With optB86b-vdW, we obtain for β-CuPd an elastic stiffness c44 of 95.93 GPa, a directionally averaged bare plasma frequency of 5.834 eV, a ρ × λ (directional average) of 9.368 10⁻¹⁶ Ω m² and an isotropic Poisson ratio (VRH) of 0.366.

With PBEsol, we obtain for TiWIrAl [F-43m] an elastic stiffness c44 of 114.7 GPa, a directionally averaged bare plasma frequency of 4.924 eV, a ρ × λ (directional average) of 7.796 10⁻¹⁶ Ω m², an isotropic Poisson ratio (VRH) of 0.333, a longitudinal sound velocity vl (polycrystalline) of 5.130 km/s and a S-wave velocity of the polycrystalline material of 2.566 km/s.

With PET-OMAD-S (machine-learned potential), we obtain for LiSe₂Y [R3̄m, rhombohedral] an elastic stiffness c44 of 21.32 GPa, an isotropic Poisson ratio (VRH) of 0.237, a longitudinal sound velocity vl (polycrystalline) of 4.083 km/s, a S-wave velocity of the polycrystalline material of 2.397 km/s and a Debye temperature derived from elastic moduli of 281.4 K.

Calculations on CHfNTi [P4/mmm, tetragonal] with SevenNet-0 (machine-learned potential) yield an elastic stiffness c44 of 107.3 GPa, an isotropic Poisson ratio (VRH) of 0.273, a longitudinal sound velocity vl (polycrystalline) of 7.009 km/s, a S-wave velocity of the polycrystalline material of 3.917 km/s and a Debye temperature derived from elastic moduli of 582.1 K. Experimentally, CHfNTi (alloy, Fm-3m) has a Poisson's ratio of 0.21 (sound velocity).

Calculations on fcc aluminum (pressurized to 2.5 GPa) with PBE yield an elastic stiffness c44 of 42.02 GPa, an isotropic Poisson ratio (VRH) of 0.317, a longitudinal sound velocity vl (polycrystalline) of 7.065 km/s, a S-wave velocity of the polycrystalline material of 3.657 km/s and a Debye temperature derived from elastic moduli of 483.8 K. In the lab, Al (Fm-3m) at ambient pressure shows a C44 of 28.34 GPa (single crystal, 298 K), a longitudinal speed of sound of 6374 m/s (isotropic, derived from tabulated elastic moduli) and a transverse speed of sound of 3000 m/s, or 3 km/s (approximate, rounded value). In the lab, Al (fcc, Fm-3m) at ambient pressure shows a Poisson's ratio of 0.33 and a Debye temperature of 390 K (calorimetric).

With SevenNet-0 (machine-learned potential), we obtain for W2TaC3 [P-6m2] an elastic stiffness c44 of 112.5 GPa, an isotropic Poisson ratio (VRH) of 0.338, a longitudinal sound velocity vl (polycrystalline) of 5.795 km/s, a S-wave velocity of the polycrystalline material of 2.865 km/s and a Debye temperature derived from elastic moduli of 430.8 K.

With PBEsol, we obtain for AgNi2Sn [Fm-3m] an elastic stiffness c44 of 83.57 GPa and an isotropic Poisson ratio (VRH) of 0.400.

With SevenNet-l3i5 (machine-learned potential), we obtain for AgAl₃Cu [P3m1, trigonal] an elastic stiffness c44 of 18.02 GPa, an isotropic Poisson ratio (VRH) of 0.409, a longitudinal sound velocity vl (polycrystalline) of 4.607 km/s, a S-wave velocity of the polycrystalline material of 1.810 km/s and a Debye temperature derived from elastic moduli of 238.9 K.

With PET-MAD-S 1.6 (machine-learned potential), we obtain for ScYGaN3 [P3m1] (on the lattice of ScInGaN3) an elastic stiffness c44 of 115.9 GPa, an isotropic Poisson ratio (VRH) of 0.282, a longitudinal sound velocity vl (polycrystalline) of 8.139 km/s, a S-wave velocity of the polycrystalline material of 4.484 km/s and a Debye temperature derived from elastic moduli of 668.2 K.

With PBEsol, we obtain for half-Heusler MgNiSb [F-43m] an elastic stiffness c44 of 48.80 GPa, an isotropic Poisson ratio (VRH) of 0.275, a longitudinal sound velocity vl (polycrystalline) of 5.041 km/s, a S-wave velocity of the polycrystalline material of 2.807 km/s and a Debye temperature derived from elastic moduli of 354.4 K.

With PBEsol, we obtain for geikielite (MgTiO3) [R-3] an elastic stiffness c44 of 82.36 GPa, an isotropic Poisson ratio (VRH) of 0.281, a longitudinal sound velocity vl (polycrystalline) of 8.686 km/s, a S-wave velocity of the polycrystalline material of 4.795 km/s and a Debye temperature derived from elastic moduli of 733.5 K. Experiment gives it a longitudinal speed of sound of 8.38 km/s (ilmenite structure, polycrystal), a transverse speed of sound of 4.49 km/s (ilmenite structure, polycrystal) and a Debye temperature of 687 K (from elastic constants, from the density and sound velocities measured by Liebermann).

Calculations on B2 InLa with LDA yield an elastic stiffness c44 of 41.44 GPa and an isotropic Poisson ratio (VRH) of 0.338.

Calculations on BeHgS₂ [R3m, rhombohedral] with PET-OMAD-S (machine-learned potential) yield an elastic stiffness c44 of 33.44 GPa, an isotropic Poisson ratio (VRH) of 0.311, a longitudinal sound velocity vl (polycrystalline) of 4.291 km/s, a S-wave velocity of the polycrystalline material of 2.247 km/s and a Debye temperature derived from elastic moduli of 279.8 K.

Calculations on W7Ta [P-4m2] with PET-MAD-S 1.6 (machine-learned potential) yield an elastic stiffness c44 of 97.82 GPa, an isotropic Poisson ratio (VRH) of 0.279, a longitudinal sound velocity vl (polycrystalline) of 4.599 km/s, a S-wave velocity of the polycrystalline material of 2.546 km/s and a Debye temperature derived from elastic moduli of 332.2 K.

With PBEsol, we obtain for L21 Cu₂InZr an elastic stiffness c44 of 78.78 GPa, an isotropic Poisson ratio (VRH) of 0.316, a longitudinal sound velocity vl (polycrystalline) of 4.894 km/s, a S-wave velocity of the polycrystalline material of 2.538 km/s and a Debye temperature derived from elastic moduli of 335.8 K.

Calculations on AgAl₃ [Pm3̄m, cubic] with PBEsol yield an elastic stiffness c44 of 14.42 GPa, an isotropic Poisson ratio (VRH) of 0.382, a longitudinal sound velocity vl (polycrystalline) of 5.069 km/s, a S-wave velocity of the polycrystalline material of 2.213 km/s and a Debye temperature derived from elastic moduli of 292.8 K.

Calculations on delafossite CuO₂Y [R3̄m, rhombohedral] with PBEsol (remark: doubtful: it relaxed to a cell whose proportions differ from the given one's by over 8%) yield an elastic stiffness c44 of 13.71 GPa, a Γ-point frequency of the computational cell's topmost phonon branch of 678.3 1/cm and an isotropic Poisson ratio (VRH) of 0.375.

With PET-OMat-S (machine-learned potential), we obtain for WMoC [P3m1] an elastic stiffness c44 of 126.7 GPa, an isotropic Poisson ratio (VRH) of 0.286, a longitudinal sound velocity vl (polycrystalline) of 6.027 km/s, a S-wave velocity of the polycrystalline material of 3.301 km/s and a Debye temperature derived from elastic moduli of 470.4 K.

With PET-OMAD-S (machine-learned potential), we obtain for N₃TiVZr [I4mm, tetragonal] an elastic stiffness c44 of 90.73 GPa, an isotropic Poisson ratio (VRH) of 0.272, a longitudinal sound velocity vl (polycrystalline) of 8.233 km/s, a S-wave velocity of the polycrystalline material of 4.604 km/s and a Debye temperature derived from elastic moduli of 708.0 K.

Calculations on Heusler ScCu2Ga [Fm-3m] with LDA yield an elastic stiffness c44 of 74.04 GPa, an isotropic Poisson ratio (VRH) of 0.338, a longitudinal sound velocity vl (polycrystalline) of 5.203 km/s, a S-wave velocity of the polycrystalline material of 2.573 km/s and a Debye temperature derived from elastic moduli of 359.2 K.

Calculations on TiMoN2 [P63/mmc] with PET-OMat-S (machine-learned potential) yield an elastic stiffness c44 of 214.9 GPa, an isotropic Poisson ratio (VRH) of 0.226, a longitudinal sound velocity vl (polycrystalline) of 8.924 km/s, a S-wave velocity of the polycrystalline material of 5.310 km/s and a Debye temperature derived from elastic moduli of 816.5 K.

With PET-OMat-S (machine-learned potential), we obtain for Cu₂PtW [P4/mmm, tetragonal] an elastic stiffness c44 of 57.54 GPa, an isotropic Poisson ratio (VRH) of 0.413, a longitudinal sound velocity vl (polycrystalline) of 4.073 km/s, a S-wave velocity of the polycrystalline material of 1.568 km/s and a Debye temperature derived from elastic moduli of 219.1 K.

Calculations on wurtzite mercury telluride (lattice fixed to that of CdTe) with PBEsol yield an elastic stiffness c44 of 11.36 GPa, an isotropic Poisson ratio (VRH) of 0.362, a longitudinal sound velocity vl (polycrystalline) of 2.790 km/s, a S-wave velocity of the polycrystalline material of 1.298 km/s and a Debye temperature derived from elastic moduli of 134.0 K. Experimentally, unstrained HgTe (F-43m) has a Poisson's ratio of 0.344 (isotropic average of measured elastic constants), a longitudinal speed of sound of 2.76 km/s (298 K) and a Debye temperature of 141.5 K.

Calculations on CsCl-type RuTi with PBEsol yield an elastic stiffness c44 of 93.36 GPa, a directionally averaged bare plasma frequency of 4.970 eV, a ρ × λ (directional average) of 14.53 10⁻¹⁶ Ω m², an isotropic Poisson ratio (VRH) of 0.287, a longitudinal sound velocity vl (polycrystalline) of 6.682 km/s and a S-wave velocity of the polycrystalline material of 3.655 km/s.

Calculations on CNbV [I4̄m2, tetragonal] with PET-MAD-S 1.6 (machine-learned potential) yield an elastic stiffness c44 of 83.24 GPa, an isotropic Poisson ratio (VRH) of 0.305, a longitudinal sound velocity vl (polycrystalline) of 6.636 km/s, a S-wave velocity of the polycrystalline material of 3.516 km/s and a Debye temperature derived from elastic moduli of 500.0 K.

Calculations on Al₂InN₄Sc [I4̄, tetragonal] with PET-MAD-S 1.6 (machine-learned potential) yield an elastic stiffness c44 of 122.6 GPa, an isotropic Poisson ratio (VRH) of 0.298, a longitudinal sound velocity vl (polycrystalline) of 7.890 km/s, a S-wave velocity of the polycrystalline material of 4.234 km/s and a Debye temperature derived from elastic moduli of 605.9 K.

With PBEsol, we obtain for ordered Cd₀.₅Hg₀.₅Te [R3m, rhombohedral] an elastic stiffness c44 of 11.95 GPa, an isotropic Poisson ratio (VRH) of 0.352, a longitudinal sound velocity vl (polycrystalline) of 2.975 km/s, a S-wave velocity of the polycrystalline material of 1.422 km/s and a Debye temperature derived from elastic moduli of 146.2 K.

With MACE-MPA-0 (machine-learned potential), we obtain for AlCNTi [R3m, rhombohedral] an elastic stiffness c44 of 86.27 GPa, an isotropic Poisson ratio (VRH) of 0.283, a longitudinal sound velocity vl (polycrystalline) of 9.223 km/s, a S-wave velocity of the polycrystalline material of 5.075 km/s and a Debye temperature derived from elastic moduli of 793.7 K.

With MACE-MPA-0 (machine-learned potential), we obtain for hcp osmium an elastic stiffness c44 of 260.5 GPa, an isotropic Poisson ratio (VRH) of 0.221, a longitudinal sound velocity vl (polycrystalline) of 6.103 km/s, a S-wave velocity of the polycrystalline material of 3.651 km/s and a Debye temperature derived from elastic moduli of 496.3 K. Measurements on Os (P63/mmc) find a C44 of 259.2 GPa (single crystal, 300 K), a Poisson's ratio of 0.25 (hcp, 298 K, annealed), a longitudinal speed of sound of 5750 m/s (polycrystal, 293 K), a transverse speed of sound of 3340 m/s (hcp) and a Debye temperature of 500 K (low-temperature value).

With PET-OMAD-S (machine-learned potential), we obtain for InAlP2 [P3m1] an elastic stiffness c44 of 28.78 GPa, an isotropic Poisson ratio (VRH) of 0.298, a calculated Vickers hardness (empirical relation) of 5.146 GPa, a longitudinal sound velocity vl (polycrystalline) of 5.654 km/s, a S-wave velocity of the polycrystalline material of 3.033 km/s and a Debye temperature derived from elastic moduli of 355.5 K.

With PET-OMat-S (machine-learned potential), we obtain for TaGeC2 [R3m] an elastic stiffness c44 of 51.43 GPa, an isotropic Poisson ratio (VRH) of 0.296, a longitudinal sound velocity vl (polycrystalline) of 5.633 km/s, a S-wave velocity of the polycrystalline material of 3.033 km/s and a Debye temperature derived from elastic moduli of 424.6 K.

Calculations on 4H-germanium with PET-OMAD-S (machine-learned potential) yield an elastic stiffness c44 of 36.48 GPa, an isotropic Poisson ratio (VRH) of 0.232, a calculated Vickers hardness (empirical relation) of 6.141 GPa, a longitudinal sound velocity vl (polycrystalline) of 4.693 km/s, a S-wave velocity of the polycrystalline material of 2.772 km/s and a Debye temperature derived from elastic moduli of 322.5 K. As measured, Ge (Fd-3m) has a Knoop hardness of 7.65 GPa, a longitudinal speed of sound of 5400 m/s and a transverse speed of sound of 3.1 km/s (293 K). As measured, Ge (diamond, Fd-3m) has a Poisson's ratio of 0.27 (300 K) and a Debye temperature of 370 K (0 K).